Computed values

- Ne (space group Im-3m), at 2 GPa: HSE06+D3 (remark: doubtful: two programs disagree under rVV10) unit cell dimension a 3.117 Å, mean nearest-neighbor separation 2.699 Å, avg. NN distance at the Ne site (8 neighbors) 2.699 Å
- Ga1 Ir2 Ti1 (space group No. 139), under uniaxial strain of -3% in the [001] direction: r2SCAN meta-GGA unit cell dimension a 4.119 Å, lattice constant c 6.676 Å, ρ_calc 14.72 g/cc, mean nearest-neighbor separation 2.651 Å, d_min(Ti–first shell) 2.651 Å, maximum first-shell Ti–neighbour separation r_max 2.913 Å
- S4 Se6 Sn4 Zr1 (space group No. 156): r2SCAN+D3(BJ) unit cell dimension a 3.757 Å, lattice constant c 30.47 Å, ρ_calc 5.208 g/cc, mean nearest-neighbor separation 2.645 Å
- Fe1 Ga1 Ir2 Pd1 Ti2 Zn1 (space group No. 24), under uniaxial strain of -1.2% in the [100] direction: DFT (PBEsol) unit cell dimension a 5.816 Å, lattice parameter b 5.749 Å, lattice constant c 12.98 Å, ρ_calc 11.90 g/cc, mean nearest-neighbor separation 2.577 Å, d_min(Zn–first shell) 2.585 Å
- Co8Li3ZnGe4 (space group I4/mmm): DFT (PBEsol) unit cell dimension a 5.672 Å, lattice constant c 11.02 Å, ρ_calc 7.942 g/cc, mean nearest-neighbor separation 2.404 Å
- Mg2Cu3SbO6 (space group R-3c), -0.8% biaxial strain in the (10-10) plane: r2SCAN meta-GGA unit cell dimension a 5.354 Å, lattice constant c 34.18 Å, ρ_calc 5.404 g/cc, mean nearest-neighbor separation 1.885 Å, d_min(Cu–first shell) 1.834 Å, maximum first-shell Cu–neighbour separation r_max 1.834 Å [measured: unstrained Mg2Cu3SbO6 (R-3c): a = 5.344, c = 34.327 Å]
- Cl1 H2 I3 Sc1 Y1 (space group No. 156): HSE06+D3 unit cell dimension a 3.822 Å, lattice constant c 30.15 Å, ρ_calc 4.807 g/cc, mean nearest-neighbor separation 2.577 Å
- Ba2 O10 P2 U1 (space group No. 12), +1.5% equibiaxial strain in (100): HSE06 hybrid DFT unit cell dimension a 12.51 Å, lattice parameter b 5.586 Å, lattice constant c 7.148 Å, ρ_calc 5.017 g/cc, mean nearest-neighbor separation 1.728 Å, d_min(Ba–first shell) 2.632 Å [measured: Ba2 O10 P2 U1 (C2/m): a = 12.602, b = 5.388, c = 6.953 Å (293 K, X-ray diffraction, on the paper's own axes)]
- Ca2 Ge3 In1 Ir4 (space group No. 115), under uniaxial strain of -3.6% in the [001] direction: r2SCAN meta-GGA unit cell dimension a 4.273 Å, lattice constant c 10.17 Å, ρ_calc 10.57 g/cc, mean nearest-neighbor separation 2.612 Å, d_min(Ca–first shell) 3.238 Å, maximum first-shell Ca–neighbour separation r_max 3.381 Å
- Pt1 S1 Se1 (space group No. 156): r2SCAN+rVV10 unit cell dimension a 3.639 Å, lattice constant c 20.97 Å, ρ_calc 8.456 g/cc, mean nearest-neighbor separation 2.449 Å, d_min(Pt–first shell) 2.410 Å, maximum first-shell Pt–neighbour separation r_max 2.500 Å
- gurimite (barium orthovanadate), +1% equibiaxial strain in (0001): HSE06 hybrid DFT unit cell dimension a 5.867 Å, lattice constant c 21.10 Å, ρ_calc 5.083 g/cc, mean nearest-neighbor separation 1.919 Å, d_min(V–first shell) 1.684 Å, maximum first-shell V–neighbour separation r_max 1.712 Å [measured: unstrained Ba3V2O8 (hexagonal, R-3m): density = 5.14 g/cm³ (298 K); unstrained Ba3V2O8 (R-3m): a = 5.762, c = 21.287 Å (diffraction)]
- Mn3 Nb2 Ta1 (space group No. 123): r2SCAN meta-GGA unit cell dimension a 3.049 Å, lattice constant c 9.150 Å, ρ_calc 10.38 g/cc, mean nearest-neighbor separation 2.640 Å
- Al4 Fe2 Mn1 (space group No. 166), at a pressure of 15 GPa: DFT (PBEsol) (remark: doubtful) unit cell dimension a 4.031 Å, lattice constant c 17.90 Å, ρ_calc 5.429 g/cc, mean nearest-neighbor separation 2.361 Å, d_min(Mn–first shell) 2.426 Å, maximum first-shell Mn–neighbour separation r_max 2.632 Å
- C5H5Br3GaN (space group No. 14): rVV10 unit cell dimension a 6.664 Å, lattice parameter b 16.08 Å, lattice constant c 10.13 Å, ρ_calc 2.671 g/cc, mean nearest-neighbor separation 1.421 Å, cell angle beta (conventional cell) 117.2 ° [measured: a = 6.662, b = 16.146 Å (single crystal, 123 K, single-crystal X-ray diffraction, on the paper's own axes)]
- Hf1 Pt1 Se2 Te2 (space group No. 164): r2SCAN+rVV10 unit cell dimension a 3.824 Å, lattice constant c 12.10 Å, ρ_calc 8.528 g/cc, mean nearest-neighbor separation 2.697 Å
- B1 F1 S1 (space group No. 38): HSE06+D3 unit cell dimension a 2.966 Å, ρ_calc 1.865 g/cc, mean nearest-neighbor separation 1.483 Å
- As6 Cu4 N12 O1 (space group No. 217), at a pressure of 9 GPa: r2SCAN meta-GGA unit cell dimension a 8.221 Å, ρ_calc 5.307 g/cc, mean nearest-neighbor separation 1.809 Å, d_min(N–first shell) 1.769 Å, maximum first-shell N–neighbour separation r_max 1.978 Å, relative volume change -5.896 %
- Y2C3 (space group I-43d): r2SCAN meta-GGA unit cell dimension a 8.243 Å, ρ_calc 5.072 g/cc, mean nearest-neighbor separation 1.803 Å, d_min(C–first shell) 1.332 Å, maximum first-shell C–neighbour separation r_max 1.332 Å [measured: a = 8.226 Å (polycrystal, powder X-ray diffraction), density = 5.09 g/cm³ (Pu2C3 type, X-ray density; prepared at 70 kbar, 1300 C, X-ray diffraction)]
- Co1 Pd1 (space group No. 166), at a pressure of 9 GPa: r2SCAN meta-GGA unit cell dimension a 2.625 Å, lattice constant c 12.66 Å, ρ_calc 10.90 g/cc, mean nearest-neighbor separation 2.598 Å
- pentaniobium trisilicide (space group No. 140), at a pressure of 8 GPa: r2SCAN meta-GGA unit cell dimension a 6.510 Å, lattice constant c 11.73 Å, ρ_calc 7.335 g/cc, mean nearest-neighbor separation 2.537 Å, d_min(Nb–first shell) 2.558 Å, maximum first-shell Nb–neighbour separation r_max 3.206 Å [measured: Nb5Si3 (α, tetragonal, I4/mcm) at ambient pressure: density = 7.09 g/cm³ (X-ray); Nb5Si3 (β, tetragonal, I4/mcm) at ambient pressure: a = 10.01, c = 5.07 Å]
- gallium monoxide (space group No. 92): r2SCAN meta-GGA unit cell dimension a 5.364 Å, lattice constant c 8.985 Å, ρ_calc 4.405 g/cc, mean nearest-neighbor separation 1.862 Å
- Cr4AgHgSe8 (space group F-43m), spins parallel: DFT (PBEsol) unit cell dimension a 10.60 Å, ρ_calc 6.404 g/cc, mean nearest-neighbor separation 2.508 Å
- Ca2 K1 Pb2 Rb3 (space group No. 6), +0.5% equibiaxial strain in (100): r2SCAN meta-GGA unit cell dimension a 7.467 Å, lattice parameter b 7.541 Å, lattice constant c 7.627 Å, ρ_calc 3.126 g/cc, mean nearest-neighbor separation 3.542 Å, d_min(Rb–first shell) 3.944 Å
- Rb2TaNbO6 (space group Imm2): HSE06 hybrid DFT unit cell dimension a 5.809 Å, lattice parameter b 7.967 Å, lattice constant c 5.842 Å, ρ_calc 6.643 g/cc, mean nearest-neighbor separation 2.079 Å, d_min(O–first shell) 1.856 Å
- manganese hexafluorotitanate (space group No. 225), -1.5% equibiaxial strain in (111): DFT (PBEsol) unit cell dimension a 7.882 Å, ρ_calc 2.943 g/cc, mean nearest-neighbor separation 1.898 Å, d_min(Mn–first shell) 2.068 Å, maximum first-shell Mn–neighbour separation r_max 2.068 Å, out-of-plane strain ε_⊥ for the (111) orientation 2.142 % [measured: unstrained MnTiF6 (VF3 type, R-3c): density = 3.09 g/cm³ (powder, X-ray density)]
- FeCo2Pt3 (space group Cm): DFT (PBEsol) unit cell dimension a 4.654 Å, lattice parameter b 2.679 Å, lattice constant c 12.74 Å, ρ_calc 15.87 g/cc, mean nearest-neighbor separation 2.507 Å, cell angle beta (conventional cell) 90.50 °
- Sr2ZnF6 (space group I4/mmm): HSE06 hybrid DFT unit cell dimension a 4.013 Å, lattice constant c 15.70 Å, ρ_calc 4.659 g/cc, mean nearest-neighbor separation 2.199 Å
- Ru1 V10 (space group No. 12), -2% equibiaxial strain in (001): r2SCAN meta-GGA unit cell dimension a 11.97 Å, lattice parameter b 4.154 Å, lattice constant c 6.584 Å, ρ_calc 7.063 g/cc, mean nearest-neighbor separation 2.498 Å, d_min(V–first shell) 2.452 Å
- NpSi2 (space group C2/c), +3.6% uniaxial strain along [010]: DFT (PBEsol) unit cell dimension a 5.504 Å, lattice parameter b 5.678 Å, lattice constant c 7.428 Å, ρ_calc 9.000 g/cc, mean nearest-neighbor separation 2.512 Å, d_min(Np–first shell) 2.974 Å [measured: unstrained NpSi2 (I41/amd): density = 9.08 g/cm³ (X-ray)]
- ullmannite-type PdSbSe: r2SCAN meta-GGA unit cell dimension a 6.389 Å, ρ_calc 7.824 g/cc, mean nearest-neighbor separation 2.652 Å [measured: a = 6.323 Å, density = 8.09 g/cm³ (milotaite, calculated from X-ray cell)]
- urea phase I (CH4N2O), at a pressure of 4 GPa: HSE06+D3 unit cell dimension a 5.174 Å, lattice constant c 4.589 Å, ρ_calc 1.623 g/cc, mean nearest-neighbor separation 1.075 Å, d_min(O–first shell) 1.270 Å, maximum first-shell O–neighbour separation r_max 1.270 Å [measured: CH4N2O (P-421m) at ambient pressure: a = 5.572, c = 4.686 Å (60 K, diffraction)]
- C6Cl4S6Ru2 (space group C2/m), at 2 GPa: r2SCAN+rVV10 unit cell dimension a 12.45 Å, lattice parameter b 8.027 Å, lattice constant c 8.452 Å, ρ_calc 2.434 g/cc, mean nearest-neighbor separation 1.765 Å